Simulation summary

r2SCAN+U shifted to the HSE06 gap gives NiSi(BO3)2 (space group R-3) an ordinary-ray index of refraction at a wavelength of 589 nm of 1.82 and a refractive index along the c axis at 589 nm of 1.75. r2SCAN+rVV10 shifted to the HSE06 gap gives PuHBrCl (space group R3m) an ordinary-ray index of refraction at a wavelength of 589 nm of 2.05 and a refractive index along the c axis at 589 nm of 1.94. r2SCAN shifted to the HSE06 gap gives BaScPuO6 (barium scandium plutonium oxide) (space group P-31c) an ordinary-ray index of refraction at a wavelength of 589 nm of 2.22 and a refractive index along the c axis at 589 nm of 2.05. r2SCAN+U+rVV10 shifted to the HSE06 gap gives RbCoAlCl6 (rubidium cobalt aluminum chloride) (space group C2) a n (λ = 589 nm, E at 3° to c) of 1.68, a real part of the refractive index for E ∥ b at 589 nm of 1.70 and a refractive index at 589 nm nearly parallel to a* of 1.70. r2SCAN shifted to the HSE06 gap predicts that Li2SrThF8 (lithium strontium thorium fluoride) (space group I-4) has an ordinary-ray index of refraction at a wavelength of 589 nm of 1.47 and a refractive index along the c axis at 589 nm of 1.49. r2SCAN+rVV10 shifted to the HSE06 gap predicts that Ba3U2VS9 (barium uranium vanadium sulfide) (space group P-3m1) has an ordinary-ray index of refraction at a wavelength of 589 nm of 2.60 and a refractive index along the c axis at 589 nm of 2.17. r2SCAN+rVV10 shifted to the HSE06 gap gives CaSn3Br8 (calcium tin bromide) (space group R-3m) an ordinary-ray index of refraction at a wavelength of 589 nm of 2.34 and a refractive index along the c axis at 589 nm of 2.24. r2SCAN shifted to the HSE06 gap gives Cu3In2GaSe6 (space group C2) a real part of the refractive index for E ∥ b at 589 nm of 3.15, a n (λ = 589 nm, E at 12° to a) of 3.20 and a n (λ = 589 nm, E at 30° to c) of 3.21. r2SCAN+rVV10 shifted to the HSE06 gap predicts that Cs3RbMg2Cl8 (cesium rubidium magnesium chloride) (space group P-3m1) has an ordinary-ray index of refraction at a wavelength of 589 nm of 1.58 and a refractive index along the c axis at 589 nm of 1.60. r2SCAN+rVV10 shifted to the HSE06 gap gives NaReCl6 (sodium rhenium chloride) (space group C2/m) a n (λ = 589 nm, E at 17° to c) of 1.67, a refractive index n at 41° from [010] (λ = 589 nm) of 2.00 and a n (λ = 589 nm, E at 37° to a) of 2.39. r2SCAN shifted to the HSE06 gap predicts that Na2ZnCl2F2 (space group C2/m) has a n (λ = 589 nm, E at 57° to a) of 1.57, a n (λ = 589 nm, E at 26° to c) of 1.63 and a real part of the refractive index for E ∥ b at 589 nm of 1.65. r2SCAN+rVV10 shifted to the HSE06 gap gives C18H18FNO (space group P-1) a refractive index n at 40° from [010] (λ = 589 nm) of 1.64, a n (λ = 589 nm, E at 34° to a) of 1.80 and a refractive index n at 51° from [010] (λ = 589 nm) of 1.92. r2SCAN shifted to the HSE06 gap gives K2Zn3O4 (space group C2/c) a real part of the refractive index for E ∥ b at 589 nm of 1.86, an a-axis refractive index at 589 nm of 1.86 and a n(589 nm, E ⊥ ab) of 1.87. r2SCAN+rVV10 shifted to the HSE06 gap predicts that LiGaZrCl6 (space group P-31c) has an ordinary-ray index of refraction at a wavelength of 589 nm of 2.05 and a refractive index along the c axis at 589 nm of 2.09. r2SCAN+rVV10 shifted to the HSE06 gap gives ordered CuI0.5Cl1.5 (space group Pm) a n (λ = 589 nm, E at 33° to a) of 3.55, a n(589 nm, E ⊥ ab) of 2.05 and a refractive index n at 33° from [010] (λ = 589 nm) of 5.72. r2SCAN+rVV10 shifted to the HSE06 gap gives CsRbAuI (space group R3m) an ordinary-ray index of refraction at a wavelength of 589 nm of 2.00 and a refractive index along the c axis at 589 nm of 2.02. r2SCAN+rVV10 shifted to the HSE06 gap gives CsPO2S (space group P-1) a n (λ = 589 nm, E at 20° to a) of 1.71, a refractive index at 589 nm nearly normal to the ab plane of 1.77 and a refractive index n at 8° from [010] (λ = 589 nm) of 1.78. r2SCAN shifted to the HSE06 gap gives Ba2(PO4)I (space group P2_1/c) a n (λ = 589 nm, E at 33° to c) of 1.78, a n (λ = 589 nm, E at 54° to a) of 1.79 and a real part of the refractive index for E ∥ b at 589 nm of 1.81. r2SCAN shifted to the HSE06 gap gives CsTl(BH4)2 (space group R-3m) an ordinary-ray index of refraction at a wavelength of 589 nm of 1.73 and a refractive index along the c axis at 589 nm of 1.71. r2SCAN+rVV10 shifted to the HSE06 gap predicts that Pa(HPO3)2 (space group P-3m1) has an ordinary-ray index of refraction at a wavelength of 589 nm of 1.68 and a refractive index along the c axis at 589 nm of 1.63. r2SCAN+rVV10 shifted to the HSE06 gap gives C4H6N8O4 (space group Fdd2) an a-axis refractive index at 589 nm of 1.83, a real part of the refractive index for E ∥ b at 589 nm of 1.97 and a refractive index along the c axis at 589 nm of 1.70. r2SCAN shifted to the HSE06 gap gives BaTiS3 (space group Pnma) an a-axis refractive index at 589 nm of 3.85, a real part of the refractive index for E ∥ b at 589 nm of 3.91 and a refractive index along the c axis at 589 nm of 3.84. In experiments on BaTiS3 (P63/mmc), the refractive index is 2.61 (in the basal plane, polarised FTIR with ellipsometry) and the refractive index is 3.37 (along c, polarised FTIR with ellipsometry). r2SCAN shifted to the HSE06 gap predicts that delta-BiB3O6 has an a-axis refractive index at 589 nm of 2.03, a real part of the refractive index for E ∥ b at 589 nm of 2.03 and a refractive index along the c axis at 589 nm of 2.05. Experimentally, BiB3O6 (C2) has a refractive index of 1.8111 (at 589 nm, middle principal value). r2SCAN+rVV10 shifted to the HSE06 gap gives C17H38N4O3 (space group P1) a n (λ = 589 nm, E at 9° to a) of 1.58, a n (λ = 589 nm, E at 24° to c) of 1.60 and a refractive index n at 58° from [010] (λ = 589 nm) of 1.60.